First-principles data

optB88-vdW predicts that MoReS₂Se₂ (space group P6̄m2) has a density of states within about 0.2 eV of the Fermi energy of 0.484 states/eV per atom.
PBEsol gives TaNbP2 (space group Cm) a formation energy per atom of -1.07 eV per atom.
LDA gives K₂Se₃ (space group Cmc2₁) (-1% (010) biaxial strain) a harmonic mean of the directional hole effective masses of 0.879 m_e, an elastic strain energy of 0.918 meV/atom and a mean biaxial stress (tension positive) of -0.533 GPa.
GW (G0W0 from PBE) gives CaHCl (space group P6₃/mmc) a computed E_g (direct) of 6.171 eV.
PET-MAD-S 1.6 (machine-learned potential) gives Pb2MoO5 (space group C2/m) (+2% uniaxial strain along [100]) an atomic volume of 17.6 A^3/atom. In the lab, unstrained Pb2MoO5 (C2/m) shows a volume of 17.19 Å³/atom (293 K, diffraction).
SevenNet-0 (machine-learned potential) gives NiCuIn (space group P3m1) a lowest ω_opt(Γ) (< 0 if imaginary) of 55.81 cm⁻¹.
MACE-MPA-0 (machine-learned potential) predicts that ZnSiO₃ (space group Ibam) (-1% (100) biaxial strain) has an atomic volume of 14.4 A^3/atom. When unstrained ZnSiO3 (C2/c) is measured, the volume is 11.05 Å³/atom (diffraction).
r2SCAN+rVV10 predicts that ordered SnSSe₀.₅Te₀.₅ (space group P3m1) (remark: doubtful: it includes the strain energy of another functional's geometry) has a formation energy per atom of -0.37 eV per atom.
LDA gives wurtzite AlN (space group P63mc) (at 6 GPa) an electron effective mass of 0.31 m_e.
PBE gives Zn₃SSeTe (space group P3m1) a harmonic mean of the directional hole effective masses of 0.207 m_e, a modulus of rigidity (Hill average) of 26.21 GPa, a modulus of elasticity (Hill average) of 67.67 GPa, an elastic tensor component C11 of 93.75 GPa and an elastic tensor component C12 of 35.17 GPa.
PBE gives columbite-type SnO₂ (remark: doubtful: the result may have an error that comes from the set-up or the analysis) an average Sn-site bond length (7 nearest neighbors) of 2.259 Å.
r2SCAN gives HfTaSiO₆ (space group Imm2) an atomic volume of 9.7 A^3/atom.